{"compound": "CuGaSb", "space_group": "I4mm", "method": "r2SCAN+SOC", "remark": "doubtful: it includes the strain energy of another functional's geometry", "formation energy [eV/atom]": 0.26}
{"compound": "PtRhCr2", "space_group": "Cmmm", "system": "lattice parameters set to V2RhPt values", "method": "r2SCAN meta-GGA", "Poisson's ratio (Hill average)": 0.243, "longitudinal speed of sound in a polycrystal [km/s]": 5.167, "transverse speed of sound in a polycrystal [km/s]": 3.011, "elastic Debye temperature [K]": 415.3}
{"compound": "ordered Zr0.5Ti0.5GeO4", "space_group": "I-4", "system": "biaxially strained by +1.2% in the (001) plane", "method": "r2SCAN meta-GGA", "remark": "doubtful", "mean electron effective mass [m_e]": 8.19}
{"compound": "Mo3Ru2Cu3", "space_group": "R32", "method": "HSE06 hybrid DFT", "volume [Å³/atom]": 13.8}
{"compound": "NiSr3N3", "space_group": "Cmcm", "method": "r2SCAN meta-GGA", "net magnetic moment [μB/atom]": 0.00}
{"compound": "Hf2SSe3", "space_group": "Pm", "method": "r2SCAN+rVV10", "formation energy [eV/atom]": -1.64}
{"compound": "ordered SrNiSn0.5Si1.5", "space_group": "Cm", "system": "-1.5% strain applied along the [100] axis", "method": "DFT (PBEsol)", "density of states within about 0.4 eV of the Fermi level [states/eV per atom]": 0.445, "energy relative to the unstrained cell [meV/atom]": 1.347, "uniaxial stress, positive in tension [GPa]": -1.524}
{"compound": "Ge2SbTe2Se", "space_group": "Pm", "method": "optB88-vdW", "formation energy [eV/atom]": -0.07}
{"compound": "C5FeO5", "space_group": "C2/c", "system": "P = 2 GPa", "method": "r2SCAN+rVV10", "mean electron effective mass [m_e]": 3.44}
{"compound": "Ba5LiZn4", "space_group": "P4/mmm", "method": "PET-MAD-S 1.6 (machine-learned potential)", "bulk modulus [GPa]": 20}
{"compound": "ordered AgAlS0.5Te1.5", "space_group": "P1", "system": "P1 chemical order, 42% hetero-pairs", "method": "HSE06 hybrid DFT", "calculated band gap [eV]": 1.88}
{"compound": "C4H10N2O2", "space_group": "Pnma", "system": "biaxially strained by -0.8% in the (100) plane", "method": "r2SCAN+D4", "hole mass (harmonic mean over directions) [m_e]": 3.243, "energy relative to the unstrained cell [meV/atom]": 0.164, "mean in-plane stress, positive in tension [GPa]": -0.294}
{"compound": "Ni3IrPt4", "space_group": "I4/mmm", "method": "WC", "density of states within about 0.2 eV of the Fermi level [states/eV per atom]": 1.519, "spin polarisation near the Fermi level [%]": -41.47, "largest spin moment on one atom [μB]": 0.805}
{"compound": "Bi", "space_group": "Pnma", "system": "at 6 GPa", "method": "PET-OMAD-S (machine-learned potential)", "volume [Å³/atom]": 27.5, "observed": "Bi (R-3m) at ambient pressure: volume = 35.39 Å³/atom (diffraction)"}
{"compound": "Ag2In4BiSbS4", "space_group": "C222", "method": "HSE06 hybrid DFT", "calculated band gap [eV]": 0.00}
{"compound": "In4IrSc5", "space_group": "P4/mmm", "system": "biaxially strained by -1% in the (001) plane", "method": "WC", "density of states within about 0.2 eV of the Fermi level [states/eV per atom]": 0.898}
{"compound": "Fe8MnNi", "space_group": "P3m1", "method": "PET-OMat-S (machine-learned potential)", "elastic constant C44 [GPa]": 102.0, "Poisson's ratio (Hill average)": 0.207, "longitudinal speed of sound in a polycrystal [km/s]": 6.060, "transverse speed of sound in a polycrystal [km/s]": 3.682, "elastic Debye temperature [K]": 555.8}
{"compound": "FeCoAs", "space_group": "P4/nmm", "method": "r2SCAN-L", "density of states within about 0.2 eV of the Fermi level [states/eV per atom]": 0.628, "spin polarisation near the Fermi level [%]": -54.37, "largest spin moment on one atom [μB]": 2.287}
{"compound": "AlN", "system": "shear strain of +3% between the [1-100] and [11-20] directions", "method": "PBEsol+D3(BJ)", "mean electron effective mass [m_e]": 0.30}
{"compound": "PdNiPt8La2", "space_group": "P6_3/mmc", "method": "MACE-MPA-0 (machine-learned potential)", "shear modulus (Hill average) [GPa]": 63.65, "Young's modulus (Hill average) [GPa]": 170.1, "highest zone-centre vibration of the computed cell [cm⁻¹]": 249.4, "energy relative to the P-6m2 order [meV/atom]": -0.320, "Poisson's ratio (Hill average)": 0.336, "longitudinal speed of sound in a polycrystal [km/s]": 4.165}
{"compound": "Zn3Ni2Hf2", "space_group": "C2/m", "method": "MACE-MPA-0 (machine-learned potential)", "lowest optical phonon at the zone centre (negative if imaginary) [cm⁻¹]": 91.56}
{"compound": "HgZn4S2Se3", "space_group": "R3m", "method": "HSE06 hybrid DFT", "volume [Å³/atom]": 23.0}
{"compound": "HfIr5Al4", "space_group": "P4/mmm", "system": "+2.25% uniaxial strain along [001]", "method": "mBEEF", "density of states within about 0.2 eV of the Fermi level [states/eV per atom]": 0.187, "energy relative to the unstrained cell [meV/atom]": 5.951, "uniaxial stress, positive in tension [GPa]": 6.195}
{"compound": "Ca5Ir3S12", "space_group": "P-62m", "system": "+1.6% uniaxial strain along [1-100]", "method": "r2SCAN meta-GGA", "volume [Å³/atom]": 20.4}
{"compound": "SnAsSe", "space_group": "Pnna", "method": "B1WC", "calculated band gap [eV]": 2.00}
{"compound": "SbO2IF8", "space_group": "P2_1/c", "method": "DFT-LDA", "remark": "without LO-TO splitting", "highest zone-center phonon frequency [cm-1]": 705}
{"compound": "Cu4ScAs2", "space_group": "P4_2/mnm", "system": "lattice parameters set to ScCu4P2 values", "method": "DFT (PBEsol)", "density of states within about 0.4 eV of the Fermi level [states/eV per atom]": 0.296}
{"compound": "Zn2LaGeO", "space_group": "Cmcm", "method": "DFT (PBEsol)", "remark": "doubtful: it relaxed to a cell whose proportions differ from the given one's by over 8%", "formation energy [eV/atom]": -1.02}
{"compound": "In2MnZnF6", "space_group": "Fm-3m", "method": "PBEsol+U", "mean electron effective mass [m_e]": 0.42}
{"compound": "body-centered cubic Ag", "system": "P = 2.5 GPa", "method": "r2SCAN meta-GGA", "density of states within about 0.2 eV of the Fermi level [states/eV per atom]": 0.269, "mean Fermi velocity [10⁵ m/s]": 14.44}
{"compound": "Ir3Co4Ti", "space_group": "I4/mmm", "system": "P = 9 GPa", "method": "r2SCAN meta-GGA", "remark": "doubtful: it relaxed to a cell whose proportions differ from the given one's by over 8%", "density of states within about 0.2 eV of the Fermi level [states/eV per atom]": 0.738, "spin polarisation near the Fermi level [%]": -44.28, "largest spin moment on one atom [μB]": 1.956}
{"compound": "BiSnSc4Te2", "space_group": "P2/m", "method": "DFT (PBEsol)", "formation energy [eV/atom]": -0.96}